Simulation summary

Re1 S2 Se1 Te1 W1 [Pm, no. 6] | PET-OMat-S (machine-learned potential) (remark: doubtful: it includes the strain energy of another functional's geometry) | E_f: -0.33 eV per atom
beta-Ge3N4 [P63/m] | DFT (PBEsol) | crystal density: 5.246 g/cm^3 | average nearest-neighbor distance: 1.837 Å | lattice parameter along the a axis: 8.057 Å | cell length c: 3.084 Å | average distance between Ge and its 4 nearest neighbours: 1.841 Å; vs measured: a = 8.038, c = 3.074 Å (powder); Ge3N4 (rhombohedral, R-3): density 5.29 g/cm³ (X-ray)
Pb2 S3 Se3 Sn2 [C2/m, no. 12] | PET-OMAD-S (machine-learned potential) (remark: doubtful: it includes the strain energy of another functional's geometry) | E_f: -0.33 eV per atom
CdZnSnO4 [Pmma], Sb substituting for Sn, 1 in 4 | DFT (PBE) | lattice parameter along the a axis: 6.285 Å | b lattice parameter: 3.313 Å | cell length c: 9.130 Å | average nearest-neighbor distance at the 6-coordinate dopant site: 2.085 Å | relative variation of the volume per atom: 1.093 %
Ge1 O4 Si1 [Cmmm, no. 65], Ga substituting for Si, sublattice concentration 1/4 | MACE-MPA-0 (machine-learned potential) | substitution energy E_sub: 3.52 eV
Sb2S3 [C2/m], sheet, 3 layers | PET-OMAD-S+D3(BJ) (machine-learned potential) | cleaving energy: 0.55 J/m²
In3Ga2AlAs6 [Cm], neutral Ga vacancy (site 2 of 2), 36-atom cell, from the pure elements | MACE-MPA-0+D3(BJ) (machine-learned potential) | formation energy: 2.56 eV
C4 Ta3 Zr1 [Pm-3m, no. 221] | DFT (PBE) (remark: doubtful: it includes the strain energy of another functional's geometry) | formation energy referenced to the Fm-3m phases of ZrC and TaC: -6.304 meV/atom
(001) α-Sr2VO4 surface [I4/mmm, no. 139], 6.3 Å thin film | r2SCAN+rVV10 | net magnetization: 0.14 Bohr magnetons per atom
cassiterite (SnO2), (100) surface, 9.5 Å thin film | DFT (PBEsol) | average nearest-neighbor distance: 2.033 Å | distance between the top and bottom atomic planes of the slab: 9.277 Å | separation of the closest pair of atoms: 2.005 Å
(311) Al2 Pd1 surface [Fm-3m, no. 225], 5.3 Å thin film | DFT (LDA) | WF: 4.62 eV
TiAl [Pmmm], (110) surface, 9.5 Å film | DFT (PBE) | density of states within about 0.2 eV of the Fermi energy: 1.142 states/eV per atom
WVS4 [C2/m], sheet, 2 layers | PBE+rVV10L | calculated band gap Eg: 0.00 eV
Ag2 Cs1 I3 [Cmcm, no. 63], neutral I antisite on the Ag site, 24-site supercell | DFT (PBEsol) | mean outward NN displacement Δr around the defect: 0.147 Å | maximum atomic displacement in the host lattice: 0.515 Å
Ge1 Hf1 Si3 Ti1 [C2, no. 5], neutral Hf antisite on the Ge site, 36-atom cell, μi = μi(pure element) | r2SCAN+SOC (remark: doubtful: it includes the strain energy of another functional's geometry) | formation energy: 1.14 eV
CdZn5S3O3 [P3m1] | DFT (r2SCAN) | harmonic mean of the directional hole effective masses: 0.424 m_0 | Voigt–Reuss–Hill shear modulus: 28.07 GPa | polycrystalline Young's modulus (Hill): 76.73 GPa | elastic constant C11: 138.0 GPa | elastic constant C12: 74.94 GPa | elastic constant C13: 67.44 GPa
4H-Au [P63/mmc], (0001) surface, 7.2 Å film | DFT (PBE) | specific surface energy: 0.71 J/m²; vs measured: Au (Fm-3m): mean surface energy 1.35 J/m² (solid-vapor interface)
Ga2AsSb [P3m1], neutral Cu interstitial, 36-atom cell | DFT (r2SCAN) | maximum atomic displacement in the host lattice: 0.106 Å
(110) body-centered cubic Ta surface, 7.0 Å thin film | DFT (PBE) | density of states within about 0.2 eV of the Fermi energy: 1.341 states/eV per atom
(100) Ge1 Sb1 Ti1 surface [P4/nmm, no. 129], 7.4 Å thin film | DFT (PBEsol) | calculated band gap Eg: 0.00 eV
(0001) Ni1 Pt2 surface [P-3m1, no. 164], 12.9 Å thin film | WC | density of states within about 0.2 eV of the Fermi energy: 1.495 states/eV per atom | DOS spin polarization near EF: -60.10 % | maximum site-projected spin moment: 0.918 Bohr magnetons
Ge1 Pb1 [F-43m, no. 216], P substituting for Ge, sublattice concentration 1/16 | DFT (PBE) | substitution energy E_sub: 0.09 eV
(11-20) Li2 Nb1 O6 Ta1 surface [R-3, no. 148], 7.7 Å thin film | DFT (PBEsol) | ionization potential (IP): 6.96 eV
B2 RuSi, neutral vacant Ru site, 32-atom supercell, Ru-rich conditions | PET-OMAD-S (machine-learned potential) | formation energy: 2.22 eV